DFT results

vdW-DF2 gives AgHF2 (silver hydrogen fluoride) (R-3m) a calculated band gap of 1.53 eV.
PBE gives a sheet of ScSbSeTe2 an ionization energy of 5.22 eV.
r2SCAN gives substitutional In on the Si site (In_{Si}) in SiGe (P3m1) (1 in every 18 substituted) a lattice constant a of 3.927 Å, a lattice constant c of 6.486 Å, a mean distance from the doped site to its 4 nearest neighbours of 2.551 Å and a change in volume per atom of 1.613 %.
PBE predicts that the (001) surface of C54 TiSi2 (Fddd) (4.3 Å film) has a work function of 3.94 eV. Experimentally, TiSi2 (Fddd) has a work function of 3.95 eV.
r2SCAN gives Si substituting for Al in YInScAlO6 (R3) (1 in 4) a substitution energy of 2.99 eV.
vdW-DF-cx gives Sc2InAl2N5 (Cm) a mean electron mass of 0.54 m_e.
PBE predicts that Zr2Hf2CN3 (R3m) has a density of states within about 0.4 eV of the Fermi level of 0.285 states/eV per atom.
PBEsol predicts that Mg substituting for Sn in Si2GeSn (P3m1) (25% Mg) has a density of states within about 0.4 eV of the Fermi level of 0.179 states/eV per atom.
PBE gives a Cd6S3TeSe2(10-10) slab (P31m) (19.5 Å thick film) a calculated smallest direct gap of 0.996 eV.
PBEsol predicts that a ScLi6Na(10-10) slab (R-3m) (7.2 Å thick film) has a calculated band gap of 0.00 eV.
MEAM (force field) gives PdNi (P-6m2) a lowest optical phonon at the zone centre (negative if imaginary) of 118.0 cm⁻¹.
PBEsol predicts that BaSrHfTiO6 (P4/nmm) has a volume of 13.2 Å³/atom.
PBE gives a cotunnite-type calcium hydride(010) slab (5.3 Å thick film) an ionization energy of 4.35 eV.
PET-OMat-S (machine-learned potential) gives Li6VBr2Cl6 (Fm-3m) a shear modulus (Hill average) of 14.57 GPa, a Young's modulus (Hill average) of 36.31 GPa, an elastic constant C11 of 39.83 GPa, an elastic constant C12 of 15.90 GPa, an elastic constant C44 of 16.61 GPa and a highest zone-centre vibration of the computed cell of 410.2 cm⁻¹.
MACE-MPA-0 (machine-learned potential) gives a NiPt2Co(110) slab (Pmmm) (8.7 Å thick film) a surface energy of 1.77 J/m2.
PBE gives substitutional Ga on the Si site (Ga_{Si}) (next to 3 C and 1 Si) in Ge3Si3C2 (R3m) (1 in every 12 substituted) a substitution energy of -0.71 eV.
SevenNet-0 (machine-learned potential) gives the (010) surface of GeSi2C2Sn (Cm) (3.4 Å film) a surface energy of 0.82 J/m2.
PBEsol gives an Al6NiPt3(11-20) slab (P3m1) (8.3 Å thick film) a surface energy of 1.65 J/m2.
PBEsol gives eta-Sn4Au (Ccce) a volume of 25.4 Å³/atom. In the lab, Sn4Au (Aea2) shows a volume of 24.84 Å³/atom (diffraction).
PBEsol predicts that a neutral Ge monovacancy (V_{Ge}) (site 1 of 2) in GeSi2N4 (Pm) (42-site supercell, all Δμ = 0 relative to the elemental phases) has a defect formation energy of 9.39 eV.
vdW-DF-cx gives the (010) face of CdSb (cadmium antimonide) (Pbca) (4.1 Å thick film) a calculated smallest direct gap of 1.301 eV.
PET-OMAD-S (machine-learned potential) gives a fluorite-type cobalt disilicide(110) slab (Fm-3m) (5.6 Å thick film) a surface energy of 1.95 J/m2.
r2SCAN gives the (11-20) surface of AlBAs2 (R3m) (3.7 Å film) (remark: doubtful: it includes the strain energy of another functional's geometry) a surface energy of 0.51 J/m2.
LDA gives Zn substituting for Ga in InGaAsSb (R3m) (under +1.5% of biaxial strain in the (0001) plane (on the ordered crystal's own axes), 25% Zn) a lattice constant a of 4.332 Å, a lattice constant c of 20.97 Å, a mean distance from the doped site to its 4 nearest neighbours of 2.557 Å and a change in volume per atom of 0.035 %.